Simulation summary

Compound	Symmetry	Case	Functional	Result	experiment
Pb$_2$HfTiO$_6$	No. 25	(001) plane strained biaxially by -1%	PET-MAD-S 1.6 (machine-learned potential)	E$_{strain}$ 1.891 meV per atom; mean in-plane stress (negative in compression) -2.106 GPa	-
ZnNiSb$_2$	No. 164	-	DFT-PBE	ΔH$_f$ -0.1 eV/atom	-
3R-gallium selenide	-	(0001) plane strained biaxially by +2%	PBE+D3	cell volume per atom 26 Å³/atom	unstrained GaSe (P63/mmc): volume 24.24 Å³/atom (diffraction)
rhombohedral antimony	-	(0001) plane strained biaxially by -2%	DFT-PBEsol	out-of-plane strain normal to (0001) 2.352 %	-
rutile-type silica	-	shear strain of +1.2% between the [100] and [001] directions	DFT (LDA)	static ε$_r$ 10	unstrained SiO2 (phase not stated): static permittivity 4 (298 K)
Mg$_4$WSiO$_8$	No. 156	-	DFT (LDA)	average DOS within approximately ±0.4 eV of the Fermi level 0.426 states/eV per atom	-
fcc cobalt	-	nonmagnetic calculation	DFT-PBE	average DOS within approximately ±0.4 eV of the Fermi level 2.131 states/eV per atom	-
InGaAlN$_3$	No. 156	-	DFT-PBE	cell volume per atom 10 Å³/atom	-